DFT results

ScZrCu2 in P4/mmm, (110) surface, 4.5 Å film by MACE-MPA-0 (machine-learned potential) => surface energy per unit area 1.27 J m-2
CsCaYTe3 in Cmcm, Bi substituting for Te (4-fold site), 1 in 18 by GGA-PBE => total magnetization of the cell 1.002 μ_B, maximum spin magnetic moment on a single atom 0.320 μ_B
yttrium indium oxide YInO₃ in R32 by LDA => cell volume per atom 13.1 Å3/atom; vs lab value: YInO3 (P63cm): volume 13.86 Å³/atom (diffraction)
1T-HfS₂ in P3̄m1, freestanding sheet, number of layers: 3 by vdW-DF2 => ionisation energy 6.76 eV
Al4SiO8 in C2/m by SevenNet-0 (machine-learned potential) => E_f -2.95 eV/atom
Nb2Cr2CN in P4mm by GGA-PBEsol => electronic density of states near the Fermi level (within about 0.4 eV) 0.473 states/eV per atom
yttrium aluminum indium nitride YAl₂InN₄ in Pmmm by revPBE (remark: doubtful: the cell and its end members may not have kept one structure) => enthalpy of mixing ΔH_mix from the Pmmm end members Y₃InN₄ and Al₃InN₄ 252.0 meV atom⁻¹
PbSbAsO6 in P312 by MACE-MPA-0 (machine-learned potential) => modulus of rigidity (Hill average) 47.21 GPa, Young's modulus (Voigt–Reuss–Hill average) 122.2 GPa, max. Γ phonon freq. (computed cell) 656.3 cm^-1, Voigt-Reuss-Hill Poisson ratio ν_VRH 0.294, aggregate compressional wave velocity VP 5.007 km/s, polycrystalline transverse sound velocity 2.703 km/s